r²SCANh run on HfBe8Sn7As16 (I-4, No. 82) finished: enthalpy of formation = -0.28 eV per atom
r2SCAN run on Ca2PF (P3m1, No. 156) finished: net magnetization = 0.00 Bohr magnetons per atom
the study of doping limits (r²SCAN, against HSE06's band edges) run on ZnIn2SnO6 (Ibca, No. 73) finished: E_pin(p-type) − E_VBM = 2.14 eV, n-type doping limit (E_CBM − EF) = -0.82 eV
LDA run on Zr2NiGe2 (C2/m, No. 12) finished: volume per atom = 16.1 Å³ per atom
an optimally tuned hybrid with spin-orbit coupling run on thortveitite-type Sc2Ge2O7 (C2/m, No. 12) finished: theoretical E_gap = 7.61 eV
r²SCAN+rVV10 run on Tl2HgSnTe4 (I-42m) finished: volume per atom = 32.7 Å³ per atom; vs experiment: volume 31.54 Å³/atom (175 K, diffraction)
r2SCAN run on SrZn (Pnma, No. 62), (101) surface finished: r2SCAN molecular adsorption energy of CH4 = -0.11 eV
the study of a defect (r²SCAN+rVV10, against HSE06's band edges) run on ordered AlSb0.75As0.25 (P-43m, No. 215), Zn-on-Al substitution (Zn_Al) finished: mid-gap defect formation energy in the most favourable chemical-potential limit = 0.12 eV
r2SCAN run on Ni5SiB (Cc, No. 9) finished: volume per atom = 10.1 Å³ per atom
r2SCAN run on CaTiO3 (R-3, No. 148), (11-23) surface finished: γ_surf = 0.98 J/m^2
r²SCAN+rVV10 run on GdMn3V4O12 (Im-3, No. 204), (211) surface finished: γ_surf = 1.66 J/m^2
r²SCAN+rVV10 run on MgAl2SiN4 (I-42m, No. 121) finished: theoretical E_gap = 3.77 eV